| crystal | space group | system | theory | result | measured |
|---|---|---|---|---|---|
| Cd₃SeTe₂ | No. 156 | neutral vacancy on the Se sublattice (V_Se), 24-atom host supercell | GGA-PBE | calculated widest band gap in the vicinity of the Fermi level 0.866 eV; calculated electronic gap between occupied and empty levels 0.866 eV | - |
| SnSSe | P3m1 | - | r²SCAN+rVV10 | calculated widest band gap in the vicinity of the Fermi level 0.717 eV; calculated electronic gap between occupied and empty levels 0.717 eV | SnSSe (alloy, P-3m1): band gap 1.59 eV (nanostructure, diffuse reflectance) |
| LuAl₃O₆ | No. 8 | neutral vacancy on the O sublattice (V_O) (site 3 of 6), 30-atom host supercell | GGA-PBE | calculated widest band gap in the vicinity of the Fermi level 2.441 eV; calculated electronic gap between occupied and empty levels 2.441 eV | - |
| GeSi₃ | No. 115 | - | HSE | calculated widest band gap in the vicinity of the Fermi level 0.906 eV; calculated electronic gap between occupied and empty levels 0.906 eV | - |
| Cd₂SnGeO₆ | No. 146 | neutral Sn-on-Ge antisite (Sn_Ge), 40-atom host supercell | PBE0@PBE | calculated widest band gap in the vicinity of the Fermi level 3.368 eV; calculated electronic gap between occupied and empty levels 3.368 eV | - |
| wolframite-type MnMoO₄ | - | Mo-site vanadium, 1 out of 4 | GGA-PBEsol | calculated widest band gap in the vicinity of the Fermi level 0.457 eV; calculated electronic gap between occupied and empty levels 0.000 eV | - |
| Zr₂TiSnN₄Cl₄ | No. 42 | - | PBE0 | calculated widest band gap in the vicinity of the Fermi level 3.067 eV; calculated electronic gap between occupied and empty levels 3.067 eV | - |
| half-Heusler ScNiSb | - | Sb-site Pb (Pb_Sb), 1 out of 8 | GGA-PBE | calculated widest band gap in the vicinity of the Fermi level 0.237 eV; calculated electronic gap between occupied and empty levels 0.000 eV | undoped ScNiSb (F-43m): band gap 0.38 eV (Arrhenius fit of resistivity) |
| Cd₅STe₄ | No. 8 | Cd-site Al (Al_Cd) (site 4 of 5), 1 out of 15 | PBE+D3(BJ) | calculated widest band gap in the vicinity of the Fermi level 0.315 eV; calculated electronic gap between occupied and empty levels 0.000 eV | - |
| ScGa2AlO6 | R3 | - | optB88-vdW | calculated widest band gap in the vicinity of the Fermi level 3.653 eV; calculated electronic gap between occupied and empty levels 3.653 eV | - |
| Th₂CeO₆ | No. 71 | - | B3LYP | calculated widest band gap in the vicinity of the Fermi level 3.829 eV; calculated electronic gap between occupied and empty levels 3.829 eV | - |
| Mg₆S₂Se₃Te | No. 156 | - | WC | calculated widest band gap in the vicinity of the Fermi level 1.434 eV; calculated electronic gap between occupied and empty levels 1.434 eV | - |
| Sn₃N₄ | No. 159 | N-site C (C_N) (site 4 of 4), 1 out of 16 | PBEsol0 | calculated widest band gap in the vicinity of the Fermi level 2.197 eV; calculated electronic gap between occupied and empty levels 2.197 eV; total spin moment per cell 1 μ_B; max. atomic spin moment ms 0.545 μ_B | undoped Sn3N4 (γ, spinel, Fd-3m): band gap 1.55 eV |
| rutile-type SiO₂ | - | at a (001) biaxial strain of +1% | LDA (VWN) | calculated widest band gap in the vicinity of the Fermi level 5.234 eV; calculated electronic gap between occupied and empty levels 5.234 eV | unstrained SiO2 (P42/mnm): optical gap 8.75 eV (single crystal, 290 K, optical absorption threshold) |
| trigonal Se | - | - | rev-vdW-DF2 | calculated widest band gap in the vicinity of the Fermi level 0.836 eV; calculated electronic gap between occupied and empty levels 0.836 eV | band gap 1.8 eV (298 K) |
| SiC | No. 156 | C-site B (B_C) (site 3 of 5), 1 out of 20 | PBEsol+D3 | calculated widest band gap in the vicinity of the Fermi level 1.013 eV; calculated electronic gap between occupied and empty levels 0.000 eV | undoped SiC (hexagonal, P63mc): band gap 2.86 eV (single crystal) |